DFT results

Formula	Symmetry	System	Theory	Remark	Result	experiment
Al5 Ga1 N6	P31m	(10-10) surface, 9.4 Å thick layer	HSE06@PBE	-	calculated smallest direct gap 4.032 eV	-
In1 N5 Sc2 Y2	I4/mmm	-	GGA-PBE	without LO-TO splitting	top optical phonon 622 cm-1	-
Ca1 Sn1 Sr1	Pnma	-	GGA-PBEsol	-	lattice constant a 8.302 Å; lattice constant b 5.132 Å; lattice constant c 9.517 Å	a = 8.421, b = 5.168, c = 9.685 Å (single crystal, single-crystal X-ray diffraction, on the paper's own axes)
Co3 Si4 V2	P-3m1	Pd<sub>Co</sub> (next to 4 Si and 4 V), doped with 8.33% palladium	GGA-PBEsol	-	density of states within about 0.4 eV of the Fermi level 0.529 states/eV per atom	-
B1 In1 N4 Sc2	Cm	(010) surface, 8.6 Å thick layer	r2SCAN meta-GGA	doubtful: the cells may differ in a second way, such as a distortion that only some of them made, so their differences needn't come from the stated change	calculated band gap 1.0 eV	-
Mo1 Se1 Te1	P6<sub>3</sub>mc	-	PBE+D3(BJ)	-	static permittivity 18	-
C2 Ca1 Mg1 N4	C2/m	(010) surface, 8.6 Å thick layer	GGA-PBEsol	-	ionization energy 4.7 eV	-
Co4GeSi3	Pm	-	DFT-LDA	-	energy of formation -0.5 eV/atom	-
IrMn	P4/mmm	-	GGA-PBE	-	density of states within about 0.2 eV of the Fermi level 0.917 states/eV per atom; mean Fermi velocity 5.116 10⁵ m/s; spin polarisation near the Fermi level 15.41 %	-
Ge1 Pd12 Si3 Zr2	P-6	-	PET-OMAD-S (machine-learned potential)	-	shear modulus (Hill average) 39.58 GPa; Young's modulus (Hill average) 110.7 GPa; elastic constant C11 243.8 GPa; elastic constant C12 172.8 GPa; elastic constant C13 154.3 GPa; elastic constant C33 203.4 GPa	-
As2 B1 Ga1	R3m	-	r2SCAN meta-GGA	-	lattice constant a 3.695 Å; lattice constant c 18.39 Å	-
Nb1 O7 Y3	Cmcm	-	GGA-PBE	doubtful	mean electron mass 1.02 m_e	-